With PBEsol, we obtain for Ta3AsTe3 (P63/m) a calculated band gap of 0.00 eV.
With r2SCAN, we obtain for Rh5Pt4 (I4/mmm, tetragonal) a volume of 14.5 A^3/atom.
With r2SCANh, we obtain for Lu6In5SbO18 (P1, triclinic) a total magnetic moment per atom of 0.00 μB/atom.
Calculations on the (11-22) surface of AcAu4Zn6 (P-6m2, hexagonal) with r2SCAN yield an E_vac − E_F of 3.70 eV.
With PBEsol, we obtain for NiRh3 (I4/mmm) (remark: the magnetic order is undecided) a total magnetic moment per atom of 0.18 μB/atom.
Calculations on a helium interstitial (He_i) in Ta3Al2C (P4_132, cubic) with r2SCAN yield a binding energy of a single interstitial He atom of -4.37 eV, a relaxation volume of one He interstitial of 5.8 Å3 and a total magnetic moment of the cell with one extra He atom relative to the pristine cell of 0.00 μB.
With band alignment (HSE06, as a correction to r2SCAN+rVV10), we obtain for the (001) surface of Ba2CaTi3O9 (P4/mmm, tetragonal) (remark: from the mean of two faces 3.3 eV apart; about 1.8 eV less on a face of like energy; the crystal distorts in a learned potential) a HSE06 conduction band offset relative to GaAs for the most stable surface of 1.91 eV.
Calculations on arsenic(III) selenide (Pnma, orthorhombic) with HSE06+D3 yield a ΔH_f of -0.10 eV atom⁻¹. Measurements on As2Se3 (P21/c) find a formation enthalpy of -85.9 kJ/mol (at 298 K, by fluorine combustion calorimetry).
Calculations on the (210) surface of Zr3Zn2O (P4_132, cubic) with r2SCAN yield an E_surf of 1.76 J m⁻².
Calculations on Fe7RhSe16 (R-3, rhombohedral) with r2SCAN yield a volume of 16.2 A^3/atom.
Calculations on SrWN3 (P1, triclinic) with DD-RSH-CAM with spin-orbit coupling yield a calculated energy by which the lowest direct gap exceeds the band gap with the DD-RSH-CAM functional of 0.29 eV.
Calculations on the (100) surface of rock-salt tantalum(IV) carbide (Fm-3m, cubic) with r2SCAN yield a ΔE_F* (r2SCAN) of -1.666 eV.
Calculations on Sm5Zn4In (P4/mmm, tetragonal) with r2SCAN yield a volumetric mass density of 7.63 g/cm^3, an energy above the convex hull of competing phases of 4 meV per atom and a N(E_F) of 0.83 per eV per atom.
Calculations on the (11-20) surface of Ba6SrZr(BO3)6 (R-3, rhombohedral) with band alignment in G0W0 (on r2SCAN's bands) (remark: about 1.2 eV more on a face of like energy) yield an E_vac − E_VBM (G0W0, lowest-energy surface) of 5.57 eV and an EA (G0W0, most stable surface) of -1.49 eV.
With r2SCAN, we obtain for antiperovskite Ca3SnO a K_0 of 60 GPa.
With QSGW, we obtain for Ca2Ni3O8 (C2/m, monoclinic) a smallest direct gap from quasiparticle self-consistent GW of 3.08 eV.
With r2SCAN, we obtain for the (0001) surface of CsCeS2 (R-3m, rhombohedral) an E_surf of 0.40 J m⁻².
With r2SCAN, we obtain for Ti4TaGe3 (I4/mcm, tetragonal) a K_0 of 151 GPa.
With the study of a defect in HSE06 (in r2SCAN's lattice), we obtain for a ruthenium-for-magnesium substitution (Ru_Mg) in calcium magnesium orthosilicate olivine a HSE06 donor charge transition level below the conduction band minimum of 3.17 eV, a defect acceptor ionization energy E_A − E_V calculated with HSE06 of 5.91 eV and a min(E_T − E_V, E_C − E_T) for the deepest defect level in HSE06 of 3.17 eV.
With r2SCAN, against HSE06's band edges, we obtain for a fluorine-for-oxygen substitution (F_O) in lanthanum gallium garnet (Ia-3d, cubic) a donor ionization energy ΔE_D from the conduction band edge of 0.21 eV and a depth of the defect's deepest level from the nearer band edge of 0.21 eV.
Calculations on the (01-12) surface of Au8Zn2Sb (R-3c, rhombohedral) with r2SCAN (remark: perhaps lowered by a distortion) yield an E_surf of 0.67 J m⁻².
With r2SCAN, we obtain for Rb3TlO3 (P2_1/c, monoclinic) a shear modulus G of 10 GPa and a Young's modulus E of 28 GPa.
Calculations on a neutral tin-site vacancy (V_Sn) in Pd7Sn4 (P3_121, trigonal) with r2SCAN yield a M_tot(with vacancy) − M_tot(pristine) of 0.00 μB.
With r2SCAN+rVV10, we obtain for the (111) surface of PtTe (P4_2/m, tetragonal) an E_vac − E_F of 4.80 eV.
Calculations on Na2AgF4 (P21/c) with r2SCAN yield a highest magnetic moment on any atom of 0.56 μB, a magnetization of 0.00 T and a lowest energy among non-FM spin configurations, referenced to FM of -1 meV per magnetic atom.
With r2SCAN+rVV10, we obtain for SrEu7Er8Te16 (R-3m) a volume of 30.6 A^3/atom.
With r2SCAN+rVV10, we obtain for lanthanum oxyselenide (P-3m1, trigonal) a K_0 of 101 GPa.
Calculations on 1T-MoS2 (P-3m1) with optB86b-vdW yield an energy barrier for interlayer sliding of 2.62 meV/Å² and an interlayer sliding barrier (at the harder gap if there are two) of 2.62 meV/Å².
Calculations on GdFeNi4 (P-6m2) with r2SCAN yield a ΔH_f of -0.21 eV atom⁻¹.
With r2SCAN, we obtain for Pr3DyO6 (R-3, rhombohedral) a ΔH_f of -3.67 eV atom⁻¹.
With r2SCAN+U, we obtain for LiMg6NiO8 (I4/mmm, tetragonal) a total magnetic moment per atom of 0.06 μB/atom.
With r2SCAN, we obtain for dilithium cuprate (Immm, orthorhombic) a volumetric mass density of 3.75 g/cm^3 and a cohesion energy of 4.10 eV atom⁻¹. As measured, Li2CuO2 (Immm) has a density of 3.68 g/cm³ (single crystal, X-ray diffraction).